Calculated properties

Cd$_5$ZnS$_5$Se (P3m1) was studied in Stillinger-Weber (force field) (remark: without LO-TO splitting), where its highest zone-center phonon equals 423 cm⁻¹.

Within r2SCAN meta-GGA, AgBi3S6 (P-1) (+1.6% uniaxial strain along [010]) (remark: without LO-TO splitting) is found to have a highest zone-center phonon of 316 cm⁻¹.

ordered Mg$_{0.8}$Hg$_{0.2}$S$_{0.4}$Se$_{0.6}$ (R3m) (+1.2% [11$\bar{2}$0]/[0001] shear strain) was studied in GGA-PBEsol (remark: without LO-TO splitting), where its highest zone-center phonon equals 376 cm⁻¹.

Ni2Ag3 (R-3m) was studied in PET-OMat-S (machine-learned potential) (remark: without LO-TO splitting), where its highest zone-center phonon equals 228 cm⁻¹.

Within r²SCAN+rVV10, GeSn$_2$Se$_6$ (C2/m) (remark: without LO-TO splitting) is found to have a highest zone-center phonon of 266 cm⁻¹.

Within SevenNet-0 (machine-learned potential), NbRhPtZn (I$\bar{4}$m2) (remark: without LO-TO splitting) is found to have a highest zone-center phonon of 155 cm⁻¹.

Zr4GaZnC2 (P-6m2) was studied in PET-OMAD-S (machine-learned potential) (remark: without LO-TO splitting), where its highest zone-center phonon equals 575 cm⁻¹.

In the lab, WS2 (P63/mmc) shows a highest zone-centre phonon of 438.3 cm⁻¹ (powder, 300 K, infrared reflectance). 3R-WS$_2$ (R3m) was studied in GFN1-xTB (tight binding) (remark: doubtful: it relaxed to a cell whose proportions differ from the given one's by over 8%; without LO-TO splitting), where its highest zone-center phonon equals 445 cm⁻¹.

Within PET-OMat-S+D3(BJ) (machine-learned potential), TeBr$_3$ (Cm) (at p = 0.5 GPa) (remark: without LO-TO splitting) is found to have a highest zone-center phonon of 223 cm⁻¹.

ordered In$_{0.2}$Al$_{0.8}$P$_{0.2}$As$_{0.8}$ (R3m) (ε_[0001] = -1.5%, uniaxial) was studied in GGA-PBEsol (remark: without LO-TO splitting), where its highest zone-center phonon equals 434 cm⁻¹.

HfZr$_2$SiO$_8$ (I$\bar{4}$2m) (at p = 10 GPa) was studied in r2SCAN meta-GGA (remark: without LO-TO splitting), where its highest zone-center phonon equals 884 cm⁻¹.

Ti3In (I4/mmm) (+2% uniaxial strain along [001], other dimensions held) was studied in GGA-PBEsol (remark: without LO-TO splitting), where its highest zone-center phonon equals 261 cm⁻¹.